Computed values

* barium titanium selenide (BaTiSe3) (space group P3m1, no. 156): GGA-PBEsol volume 26 Å³ per atom
* L12 VPd3: MEAM (force field) volume 14 Å³ per atom; vs lab value: VPd3 (I4/mmm): volume 14.34 Å³/atom (diffraction)
* BiSbIn6S12 (space group Pm, no. 6): r²SCAN volume 24 Å³ per atom
* Mn2Fe4CoPd5 (space group Pmm2, no. 25): r²SCAN (remark: not the ground state) volume 14 Å³ per atom